DFT results

## zinc cadmium selenide (ZnCd$_{2}$Se$_{3}$) (P3m1), under uniaxial strain of -2% in the [0001] direction
r2SCAN+D3(BJ) results
calculated E$_{g}$ (direct): 1.151 eV
expt.: unstrained ZnCd2Se3 (alloy, P63mc): band gap = 1.99 eV (295 K, photoluminescence)

## In5P3AsSb (Cm), +0.75% biaxial strain in the (001) plane
r2SCAN meta-GGA results
atomic volume: 28.2 Å3/atom